Computed values

HSE06@PBE run on magnesium metagermanate (R32), +1.6% biaxial strain in the (11-20) plane finished: theoretical lowest direct band-gap energy E_dir = 4.643 eV; vs experiment: unstrained MgGeO3 (Pbca): optical gap = 5.68 eV (polycrystal, 295 K, diffuse reflectance)
rigid-ion Morse (force field) run on Mg4GeSiO8 (F-43m) finished: v_L (polycrystal) = 8.729 km/s, transverse elastic wave velocity in the polycrystal = 4.816 km/s, Debye temperature from elastic constants = 740.6 K
MACE-MPA-0 (machine-learned potential) run on PtNiAl3 (P3m1), +3% biaxial strain in the (0001) plane finished: strain energy E_s = 21.06 meV per atom, half-trace of the in-plane stress tensor (compression negative) = 7.162 GPa
DFT-LDA run on GaB3N2P2 (P3m1) finished: DOS near E_F (about ±0.2 eV) = 0.183 states/eV per atom
rev-vdW-DF2 run on B3N2As (Cm) finished: average electron effective mass = 0.44 m_0
DFT (PBEsol) run on TiRuIrAl (P4mm) (remark: without LO-TO splitting) finished: highest optical phonon frequency at Γ = 416 1/cm
HSE06@PBE run on M'-type yttrium tantalate finished: theoretical VBM–CBM gap = 5.94 eV; vs experiment: band gap = 5.1 eV (powder, absorption edge and luminescence excitation)
r2SCAN meta-GGA run on L12 Ni3Fe (Pm-3m) finished: DOS near E_F (about ±0.2 eV) = 0.589 states/eV per atom, spin polarization around the Fermi energy = -57.29 %, maximum site-projected spin moment = 3.141 Bohr magnetons; vs experiment: ordered moment = 2.97 μB (Cu3Au type, for Fe, ordered, neutron diffraction)
DFT (PBE) run on VWC2 (P3m1), on the lattice of TaWC2 finished: total DOS at the Fermi energy = 0.748 states/eV per atom, Fermi velocity averaged over the Fermi surface = 2.982 10⁵ m/s
vdW-DF2 run on niobium dioxide (Fm-3m) finished: cell volume per atom = 11.1 Å3/atom; vs experiment: NbO2 (I41/a): volume = 11.69 Å³/atom (diffraction)
DFT (PBE) run on Cu3Au-type AuAg3 finished: cell volume per atom = 17.7 Å3/atom
revPBE run on LuYOsMg (F-43m) finished: DOS near E_F (about ±0.2 eV) = 0.601 states/eV per atom, Fermi velocity averaged over the Fermi surface = 4.547 10⁵ m/s
DFT-LDA run on wurtzite zinc telluride finished: theoretical VBM–CBM gap = 1.41 eV; vs experiment: ZnTe (P63mc): band gap = 2.3 eV (nanostructure, micro-photoluminescence of single nanowires at room temperature)
SevenNet-l3i5 (machine-learned potential) run on lithium gallium sulfide (P3m1) finished: elastic tensor component C44 = 4.59 GPa
r2SCAN meta-GGA run on Nb2MoRu9 (P4/mmm), at 6 GPa finished: theoretical VBM–CBM gap = 0.00 eV
GFN1-xTB (tight binding) run on ordered W0.5Mo0.5S2, two-dimensional (2D) nanosheet, +1.5% biaxial strain in its plane finished: hole effective mass m_h* harmonically averaged over directions = 1.021 m_0, strain energy E_s = 5.089 meV per atom, average in-plane stress (tensile positive) = 1.740 N/m
SevenNet-l3i5+D3(BJ) (machine-learned potential) run on 1T-SnSe2 (P-3m1), +5.4% shear strain between [1-100] and [0001] (remark: without LO-TO splitting) finished: highest optical phonon frequency at Γ = 217 1/cm
PET-OMAD-S (machine-learned potential) run on RuPt (P4/mmm), +0.8% biaxial strain in the (001) plane (remark: without LO-TO splitting) finished: highest optical phonon frequency at Γ = 202 1/cm
r2SCAN meta-GGA run on HfScW2Mo2 (Imm2) finished: theoretical VBM–CBM gap = 0.00 eV
DFT (PBEsol) run on Pt2Ni2GeSi3 (Pm) finished: minimum first-shell distance around Ge = 2.347 Å, d_max from Ge to its first coordination shell = 2.819 Å
DFT (PBE) run on rutile tungsten dioxide (remark: doubtful: it includes the strain energy of another functional's geometry) finished: ΔH_f = -1.84 eV per atom; vs experiment: WO2 (P21/c): formation enthalpy = -587 kJ/mol
DFT (PBEsol) run on La3FeAl2O9 (P4/mmm), +1.6% biaxial strain in the (001) plane (remark: doubtful) finished: maximum site-projected spin moment = 2.102 Bohr magnetons
GW (G₀W₀@PBE) run on Al3PAsSb (P3m1), +2.25% shear strain between [0001] and [11-20] finished: theoretical VBM–CBM gap = 1.00 eV
HSE06 hybrid DFT run on PbHfN2 (P3m1), on the lattice of PbTiN2 finished: theoretical VBM–CBM gap = 1.27 eV
DFT (PBEsol) run on ScGaAl2N4 (P-42m), +1.6% biaxial strain in the (001) plane, other dimensions held finished: strain energy E_s = 6.716 meV per atom, half-trace of the in-plane stress tensor (compression negative) = 5.801 GPa
PBE+U run on monoclinic Sr2MnMoO6 finished: net magnetization = 0.00 μB per atom
GW (G₀W₀@PBE) run on WSTe (R3m), +2.25% shear strain between [0001] and [1-100] finished: theoretical VBM–CBM gap = 0.79 eV
DFT (PBEsol) run on PbTi2NbO6 (P4/mmm) finished: cell volume per atom = 11.4 Å3/atom
DFT (PBEsol) run on TlGaF4 (I-4m2) finished: elastic tensor component C13 = 18.12 GPa, elastic tensor component C33 = 24.66 GPa, elastic tensor component C44 = 9.95 GPa
SevenNet-l3i5 (machine-learned potential) run on wurtzite indium(III) arsenide, +1.2% biaxial strain in the (11-20) plane finished: frequency of the lowest Γ-point optical mode (negative values denote imaginary frequencies) = 48.84 1/cm
PET-OMat-S (machine-learned potential) run on NbVO4 (P2/m) (remark: not the ground state) finished: cell volume per atom = 11.6 Å3/atom
DFT (PBEsol) run on TaWS4, two-dimensional (2D) nanosheet, +1.5% uniaxial strain in its plane, at right angles to a shortest lattice vector finished: DOS near E_F (about ±0.2 eV) = 0.400 states/eV per atom, strain energy E_s = 2.529 meV per atom, uniaxial stress (tension positive) = 1.855 N/m